Within EAM (force field), MoTaW$_{2}$ [#99] is found to have a Voigt–Reuss–Hill shear modulus of 120.5 GPa, a Hill-averaged Young's modulus of 313.2 GPa, a stiffness matrix element C11 of 407.6 GPa, a stiffness matrix element C12 of 184.8 GPa, a stiffness matrix element C13 of 187.2 GPa and a stiffness matrix element C33 of 411.8 GPa.
Au$_{4}$Al$_{3}$Ga$_{5}$ [#215] was studied in PET-OMAD-S (machine-learned potential), where its Voigt–Reuss–Hill shear modulus equals 17.39 GPa, its Hill-averaged Young's modulus equals 49.07 GPa, its maximum zone-centre vibrational frequency of the computational cell equals 257.1 cm-1, its enthalpy of mixing ΔH$_{mix}$ from the Fm$\bar{3}$m end members AuGa$_{2}$ and AuAl$_{2}$ equals 1.931 meV/atom, its Hill-averaged Poisson ratio equals 0.411 and its isotropic aggregate V$_{P}$ equals 3.538 km/s.
ScInN$_{2}$ [#115] was studied in PET-MAD-S 1.6 (machine-learned potential), where its Voigt–Reuss–Hill shear modulus equals 49.24 GPa, its Hill-averaged Young's modulus equals 131.8 GPa, its stiffness matrix element C11 equals 230.6 GPa, its stiffness matrix element C12 equals 61.48 GPa, its stiffness matrix element C13 equals 116.5 GPa and its stiffness matrix element C33 equals 168.3 GPa.
Within MACE-MPA-0+D3(BJ) (machine-learned potential), CsZnCl3 [Pm-3m] is found to have a Voigt–Reuss–Hill shear modulus of 20.25 GPa, a Hill-averaged Young's modulus of 52.13 GPa, a stiffness matrix element C11 of 63.72 GPa, a stiffness matrix element C12 of 29.30 GPa, a stiffness matrix element C44 of 22.58 GPa and a Hill-averaged Poisson ratio of 0.287.
Within PET-OMAD-S (machine-learned potential), MoSiAs [#129] is found to have a Voigt–Reuss–Hill shear modulus of 67.22 GPa, a Hill-averaged Young's modulus of 177.1 GPa, a stiffness matrix element C11 of 198.5 GPa, a stiffness matrix element C12 of 150.8 GPa, a stiffness matrix element C13 of 120.0 GPa and a stiffness matrix element C33 of 278.2 GPa.
When YAl2 (Fd-3m) is measured, the C11 is 171 GPa. YAl2 [Fd-3m] was studied in PET-OMAD-S (machine-learned potential), where its Voigt–Reuss–Hill shear modulus equals 55.86 GPa, its Hill-averaged Young's modulus equals 134.0 GPa, its stiffness matrix element C11 equals 156.0 GPa, its stiffness matrix element C12 equals 33.66 GPa, its stiffness matrix element C44 equals 52.57 GPa and its Hill-averaged Poisson ratio equals 0.200.
MgZnSe$_{2}$ [#166] was studied in PBEsol, where its Voigt–Reuss–Hill shear modulus equals 35.13 GPa, its Hill-averaged Young's modulus equals 90.80 GPa, its stiffness matrix element C11 equals 123.9 GPa, its stiffness matrix element C12 equals 51.83 GPa and its stiffness matrix element C13 equals 42.90 GPa.
As measured, unstrained SnO2 (P42/mnm) has a shear modulus of 98 GPa (polycrystal, 293 K), a Young's modulus of 233 GPa, a C11 of 261.7 GPa (single crystal), a C12 of 177 GPa (single crystal, ultrasonic pulse superposition) and a C13 of 155.5 GPa (single crystal). tetragonal rutile SnO$_{2}$ (-1% biaxial strain in the (001) plane) was studied in PBEsol, where its Voigt–Reuss–Hill shear modulus equals 88.81 GPa, its Hill-averaged Young's modulus equals 232.9 GPa, its stiffness matrix element C11 equals 244.1 GPa, its stiffness matrix element C12 equals 181.5 GPa and its stiffness matrix element C13 equals 155.5 GPa.
NiRu$_{2}$Ga$_{3}$ [#164] was studied in PET-OMAD-S (machine-learned potential), where its Voigt–Reuss–Hill shear modulus equals 83.17 GPa, its Hill-averaged Young's modulus equals 218.6 GPa, its maximum zone-centre vibrational frequency of the computational cell equals 252.3 cm-1, its enthalpy of mixing ΔH$_{mix}$ from the Pm$\bar{3}$m end members RuGa and NiGa equals -52.99 meV/atom, its Hill-averaged Poisson ratio equals 0.314 and its isotropic aggregate V$_{P}$ equals 5.508 km/s.
PdNiSi4 [R-3m] was studied in PET-OMat-S (machine-learned potential), where its Voigt–Reuss–Hill shear modulus equals 32.07 GPa, its Hill-averaged Young's modulus equals 89.01 GPa, its stiffness matrix element C11 equals 184.7 GPa, its stiffness matrix element C12 equals 113.6 GPa, its stiffness matrix element C13 equals 104.2 GPa and its stiffness matrix element C33 equals 178.1 GPa.
KSnBi [#186] was studied in LDA, where its Voigt–Reuss–Hill shear modulus equals 13.57 GPa, its Hill-averaged Young's modulus equals 34.31 GPa, its stiffness matrix element C11 equals 47.28 GPa, its stiffness matrix element C12 equals 19.39 GPa, its stiffness matrix element C13 equals 15.38 GPa and its stiffness matrix element C33 equals 30.24 GPa.
MgS [#186] was studied in PET-OMAD-S (machine-learned potential), where its Voigt–Reuss–Hill shear modulus equals 16.62 GPa, its Hill-averaged Young's modulus equals 45.35 GPa, its stiffness matrix element C11 equals 79.54 GPa, its stiffness matrix element C12 equals 48.16 GPa, its stiffness matrix element C13 equals 40.59 GPa and its stiffness matrix element C33 equals 82.94 GPa.